DFT results

B2 Ba1 Hf1 O6 [R-3, rhombohedral]; r2SCAN+rVV10; net magnetization: 0.00 Bohr magnetons per atom
Ir2 Ru1 [P-3m1, trigonal]; r²SCAN; cell volume per atom: 14.0 Å³/atom
F3 In1 Mg1 [Pm-3m, cubic]; r²SCAN; bulk modulus B<sub>0</sub>: 78 GPa
Ba1 Cu2 Te2 [Pnma, orthorhombic]; HSE; calculated energy gap: 1.24 eV
Pt3 Rh4 Se13 [P3, trigonal], (0001) slab; r2SCAN+rVV10; specific surface energy: 0.31 J m-2
Ca3 O4 Zr4 [P-3m1, trigonal]; r²SCAN; bulk modulus B<sub>0</sub>: 119 GPa
tantalum nitride [Pm, monoclinic]; r²SCAN; crystallographic density D<sub>x</sub>: 14.68 g cm⁻³; energy relative to competing phases: 28 meV atom⁻¹; atomisation energy per atom: 7.70 eV per atom; density of states at the Fermi level: 0.04 per eV per atom [experiment: TaN (hexagonal): density 14.36 g/cm³ (X-ray density); TaN (hexagonal, P-62m): cohesive energy 7.8 eV per atom (atomization enthalpy at 298 K, thermochemical cycle)]
ScTiCo2Si2 [P21/c], (011) surface; r²SCAN; E<sub>vac</sub> − E<sub>F</sub>: 3.58 eV
O6 Rh1 Sc1 Sr2 [P2<sub>1</sub>/c, monoclinic]; r²SCAN; net magnetization: 0.20 Bohr magnetons per atom
ordered Ga<sub>0.5</sub>Al<sub>0.5</sub>Te [Cmc2<sub>1</sub>, orthorhombic], spin-unpolarized; r2SCAN+rVV10; calculated energy gap: 1.63 eV
As1 In1 Se3 Zn1 [Pmn2<sub>1</sub>, orthorhombic]; r2SCAN+rVV10; net magnetization: 0.00 Bohr magnetons per atom
Al5 As3 Se3 [Pmc2<sub>1</sub>, orthorhombic], (110) slab; r2SCAN+rVV10; specific surface energy: 0.69 J m-2
CaLaRh2Al4 [P21/m]; GGA-PBEsol; bulk modulus B<sub>0</sub>: 78 GPa
PtHg2 [P4/mmm]; r²SCAN; cell volume per atom: 22.3 Å³/atom [experiment: volume 21.33 Å³/atom (diffraction)]
Cu6GeSi2S9 [P1]; HSE; calculated energy gap: 1.61 eV
MgBe2N2 [P63/mmc], (10-10) surface; r²SCAN (remark: may be polar); specific surface energy: 2.88 J m-2
CuCrO4 [Cmcm]; r²SCAN; cell volume per atom: 11.6 Å³/atom
Al1 I1 Po1 [Pmn2<sub>1</sub>, orthorhombic], Be<sub>Al</sub> center; the study of a defect (r2SCAN+rVV10, against HSE06's band edges, with one trapped carrier's self-interaction removed); peak position of the acceptor luminescence band: 1.80 eV; E<sub>f</sub>(defect) at E<sub>F</sub> = (E<sub>V</sub> + E<sub>C</sub>)/2 for the most favorable chemical potentials: 0.47 eV
Hg3 Se1 Te2 [Imm2, orthorhombic], (130) slab; r2SCAN+rVV10; specific surface energy: 0.23 J m-2
ditellurium pentoxide [P2<sub>1</sub>, monoclinic], Sb<sub>Te</sub> center; the study of a defect (r2SCAN, against HSE06's band edges, with one trapped carrier's self-interaction removed); E<sub>f</sub>(defect) at E<sub>F</sub> = (E<sub>V</sub> + E<sub>C</sub>)/2 for the most favorable chemical potentials: 0.66 eV
RaAgBiTe3 [Cmcm]; r2SCAN+rVV10; bulk modulus B<sub>0</sub>: 39 GPa
Mg3 Se2 Te1 [Cmcm, orthorhombic]; HSE; calculated minimum direct energy gap: 2.66 eV
Au1 Ga3 Rh1 [P3m1, trigonal]; r²SCAN; crystallographic density D<sub>x</sub>: 10.17 g cm⁻³; energy relative to competing phases: 23 meV atom⁻¹; atomisation energy per atom: 3.89 eV per atom; density of states at the Fermi level: 0.25 per eV per atom
La1 Na1 Te2 [R-3m, rhombohedral]; G₀W₀@r2SCAN; calculated G0W0 band gap: 2.41 eV